How well do first-principles methods describe C2H6O (Pc)?

Volume: calculated: r2SCAN+rVV10 7.6 Å³/atom | experiment: 8.29 Å³/atom (87 K, diffraction)